Simulation summary

InSc6N7 in R-3m, rhombohedral, at p = 4 GPa; GGA-PBEsol; relative change in volume ΔV/V0: -1.823 %
zinc-blende boron nitride, at p = 4.5 GPa; HSE; calculated lowest direct band-gap energy E_dir: 10.60 eV [expt.: BN (hexagonal (layered), P63/mmc): smallest direct gap = 6.42 eV (film, 300 K, photocurrent excitation spectroscopy)]
MoSnTe4 in P2/m, monoclinic; r²SCAN (remark: doubtful: it includes the strain energy of another functional's geometry); ΔEf: -0.10 eV per atom
AgIn in P3m1; GGA-PBE; volume: 21.9 A^3/atom
In2GaTe2Se in Immm; PET-MAD-S 1.6 (machine-learned potential); B0: 43 GPa
Co in Fm-3m; RPBE; DOS within ~0.2 eV of EF: 1.209 states/eV per atom; ⟨vF⟩: 3.655 10⁵ m/s; DOS spin polarization near EF: -74.66 %; shear modulus (VRH average): 92.55 GPa; E_Hill: 238.7 GPa; elastic constant C11: 261.5 GPa [expt.: Young's modulus = 199.7 GPa (β (fcc), 298 K), C11 = 225 GPa (298 K); Co (P63/mmc): shear modulus = 80 GPa (298 K)]
GaAuBa2Cl8 in P4mm, tetragonal; DFT-LDA (remark: doubtful); DOS within ~0.4 eV of EF: 0.130 states/eV per atom
Ta2Nb2AsBi3 in C2, monoclinic, biaxial ε∥ = +2%, (001) plane; DFT-LDA; volume: 21.4 A^3/atom
TiHfPb2O6 in P4/mmm, tetragonal; GGA-PBE; ΔEf: -2.39 eV per atom
Hf2TiVSe8 in Pm; GGA-PBE; magnetic moment: 0.08 μ_B/atom
NaCl-type strontium sulfide, under uniaxial strain of +2% in the [001] direction; LAK; calculated energy band gap: 3.15 eV [expt.: unstrained SrS (Fm-3m): band gap = 4.1 eV (298 K)]
Ga3P2As in I-4m2, tetragonal; GGA-PBE; ΔEf: -0.38 eV per atom